{"compound": "monoclinic Bi1 Ge2 Sb1 Se5", "space_group": "Cm", "system": "+1% uniaxial deformation along [100]", "method": "optB86b-vdW", "computed Eg [eV]": 0.19}
{"compound": "tetragonal indium aluminum phosphide In₃AlP₄", "space_group": "I4̄2m", "system": "(100) plane strained biaxially by -2.4%", "method": "LDA", "computed Eg [eV]": 1.04, "measured": "In3AlP4 (alloy, P63mc): band gap = 2.05 eV (nanostructure, 300 K, cathodoluminescence)"}
{"compound": "orthorhombic yttrium tungsten oxide YWO₄", "space_group": "Cmmm", "system": "(001) biaxial strain, ε∥ = -3%, ε⊥ = 0", "method": "r2SCAN", "computed Eg [eV]": 0.00}
{"compound": "CsNa2BN2", "space_group": "I4/mmm", "method": "MS1", "computed Eg [eV]": 2.93}
{"compound": "Cu2ZnSiSe2Te2", "space_group": "Fmm2", "method": "HISS", "computed Eg [eV]": 1.37}
{"compound": "BaTiWO6", "space_group": "P312", "method": "DD-RSH-CAM", "computed Eg [eV]": 5.99}
{"compound": "trigonal O6 P2 Ra1", "space_group": "P3̄1m", "method": "r2SCAN+D3(BJ)", "computed Eg [eV]": 4.90}
{"compound": "cubic Cl6 Cs2 Li1 Sb1", "space_group": "Fm3̄m", "system": "in the unit cell of Cs₂LiYCl₆", "method": "LDA", "computed Eg [eV]": 2.83}
{"compound": "tetragonal calcium silver germanide CaAg₂Ge₂", "space_group": "I4/mmm", "system": "-1% uniaxial deformation along [110]", "method": "OFR2", "computed Eg [eV]": 0.00}
{"compound": "rhombohedral B5 Ga2 N6 P1", "space_group": "R3m", "method": "r2SCAN", "computed Eg [eV]": 0.00}
{"compound": "rhombohedral Nb-Ru-Al compound Nb₂RuAl₃", "space_group": "R3̄m", "method": "HISS", "computed Eg [eV]": 0.00}
{"compound": "SnGe3", "space_group": "I-42d", "method": "r2SCAN+rVV10+SOC", "computed Eg [eV]": 0.00}
{"compound": "trigonal chromium molybdenum vanadium nitride Cr₂MoVN₄", "space_group": "P3m1", "system": "(0001) plane strained biaxially by +1.6%", "method": "HSE06", "computed Eg [eV]": 0.00}
{"compound": "orthorhombic yttrium scandium indium nitride Y₂ScInN₄", "space_group": "Cmmm", "system": "at 8 GPa", "method": "HSE06", "computed Eg [eV]": 1.87}
{"compound": "tetragonal As2 Ga4 P1 Sb1", "space_group": "P4̄2m", "method": "PBEsol", "remark": "doubtful: the gap is so narrow that the bands may be crossed or inverted", "computed Eg [eV]": 0.11}
{"compound": "rhombohedral Al2 Ga3 P1 Sb4", "space_group": "R3m", "method": "HISS", "remark": "doubtful", "computed Eg [eV]": 0.36}